{"formula": "Ni2GeSi", "sg": "Pmm2", "xc": "MACE-MPA-0 (machine-learned potential)", "atomic volume [A^3/atom]": 12}
{"formula": "hexagonal CoIr", "sg": "P63/mmc", "case": "under biaxial strain of +2.4% in the (0001) plane", "xc": "PET-OMat-S (machine-learned potential)", "remark": "not the ground state", "atomic volume [A^3/atom]": 13}
{"formula": "orthorhombic nickel monosilicide", "sg": "Pnma", "case": "fixed PtSi cell", "xc": "PBE", "calculated bandgap energy [eV]": 0.0}
{"formula": "tetragonal Ga2Au", "sg": "P4/mmm", "xc": "PET-OMat-S (machine-learned potential)", "atomic volume [A^3/atom]": 19, "expt.": "Ga2Au (Fm-3m): volume = 18.57 Å³/atom (diffraction)"}
{"formula": "alpha-silicon nitride", "case": "under biaxial strain of +2.4% in the (0001) plane", "xc": "GFN1-xTB (tight binding)", "remark": "doubtful", "hole eff. mass (directional harmonic avg.) [mₑ]": 2.565}
{"formula": "AlB5N4P2", "sg": "Cm", "xc": "rev-vdW-DF2", "remark": "doubtful", "hole eff. mass (directional harmonic avg.) [mₑ]": 0.449}
{"formula": "Pt2NiGe2", "sg": "Amm2", "case": "at 2.5 GPa", "xc": "PBE", "distance from germanium to the furthest atom in its first coordination sphere [Å]": 2.725, "volumetric strain [%]": -1.615}
{"formula": "rhombohedral KO3Br", "sg": "R3m", "case": "under biaxial strain of -3% in the (0001) plane", "xc": "GLLB-SC", "calculated bandgap energy [eV]": 6.1}